1. orthorhombic AlNiCa (Pbcm): HSE06 calculated bandgap 0.00 eV
2. tetragonal ZnCaCl₄ (I4₁/a): PBEsol+U calculated bandgap 4.41 eV
3. V4W3 (I4/mmm), (101) surface, 9.1 Å film: HSE06 calculated bandgap 0.00 eV
4. tetragonal Mn₂La₂O₃Se₂ (I4/mmm), (100) face, 4.0 Å film: HSE06 (remark: not the ground state) calculated bandgap 2.02 eV [experiment: bulk Mn2La2O3Se2 (I4/mmm): optical gap = 1.56 eV (single crystal, dark exciton)]